First-principles data

crystal  symmetry  functional  static dielectric constant  experiment
potassium octafluorotantalate(V)  P63mc, no. 186  DFT-HSE06  6.9  -
Sc8O11  P-1, no. 2  DFT-r2SCAN  17.5  -
Co3ScO6  C2/m, no. 12  DFT-r2SCAN  13.1  -
KNaB2O4  P1, no. 1  DFT-r2SCAN  6.5  -
Ho2ZnTiO6  P21/c, no. 14  DFT-r2SCAN  28.8  -
ScSbO3  R-3, no. 148  r2SCAN+D4  10.1  -
NaMoO3F  Pnma, no. 62  DFT-HSE06  12.5  -
RbBa2Nb3O10  P4/mmm  DFT-r2SCAN  100.5  -
distrontium titanate  P4/mmm, no. 123  DFT-r2SCAN  79.3  Sr2TiO4 (I4/mmm): static permittivity 37 (ceramic, microwave frequency)
Na3MoN3  Cc, no. 9  DFT-r2SCAN  10.5  -
K2NaBP2  Ibam, no. 72  DFT-r2SCAN  11.1  -
Na3SbSeS3  R3m, no. 160  DFT-r2SCAN  13.5  -
hexagonal Na3P  P63/mmc  DFT-r2SCAN  12.4  -
Na2CuBN2  I4/mmm  DFT-HSE06  7.8  -
rubidium niobate  R3m, no. 160  DFT-r2SCAN  19.8  RbNbO3 (Amm2): static permittivity 76 (powder, 200 K, dielectric measurement)
SbSeI  Pnma  r2SCAN+rVV10  62.5  -